First-principles data

CdI2-type hafnium diselenide, -1.5% uniaxial strain along [11-20], other dimensions held / mTASK / calculated band gap: 1.19 eV [lab value: unstrained HfSe2 (P-3m1): band gap = 1.24 eV (300 K, transmittance and thermoreflectance)]
IrPdSi (space group F$\bar{4}$3m) / PBEsol / calculated band gap: 0.00 eV
K$_{2}$RuO$_{2}$Cl$_{4}$ (space group I4/mmm) / GW (G0W0 from r2SCAN) / calculated band gap: 4.16 eV
AlB$_{2}$N$_{3}$ (space group Cmc2$_{1}$), at 8 GPa / AK13 / calculated band gap: 5.54 eV
KScO$_{2}$ (space group P6$_{3}$/mmc) / LDA / calculated band gap: 3.61 eV
Mg$_{2}$SnSiN$_{4}$ (space group I$\bar{4}$2m), -4.5% uniaxial strain along [100] / PBEsol / calculated band gap: 1.34 eV
InGaN2 (space group I-42d) / DD-RSH-CAM / calculated band gap: 1.26 eV [lab value: In0.5Ga0.5N (alloy, wurtzite, P63mc): band gap = 1.75 eV (film, 295 K, optical absorption)]
Zr$_{3}$Au (space group P4/mmm) / PBEsol / calculated band gap: 0.00 eV [lab value: Zr3Au (Pm-3n): band gap = 0 eV (a metal, no gap)]
GaSiCN (space group P3m1), on the lattice of AlSiCN / HSE06 / calculated band gap: 4.37 eV
LaH$_{2}$I (space group R$\bar{3}$m), +1.5% shear strain between [11-20] and [1-100] / HSE06+D3(BJ) / calculated band gap: 3.03 eV
ZnCdSn$_{2}$P$_{3}$As (space group P1), +2% biaxial strain in the (001) plane, other dimensions held / DD-r2SCANH / calculated band gap: 0.92 eV
Ga$_{3}$BP$_{4}$ (space group P$\bar{4}$m2), +0.75% biaxial strain in the (001) plane / QSGW / calculated band gap: 1.70 eV
ilmenite-type nickel(II) titanate / HSE06 (remark: not the ground state) / calculated band gap: 4.08 eV
SrAg$_{2}$Se$_{2}$ (space group P$\bar{3}$m1) / optB88-vdW / calculated band gap: 0.47 eV
L12 TiIr3 (space group Pm-3m), -1% biaxial strain in the (111) plane / r²SCAN / calculated band gap: 0.00 eV
CaMg$_{3}$Se$_{4}$ (space group Cm), -2.4% uniaxial strain along [010] / HSE06 / calculated band gap: 3.50 eV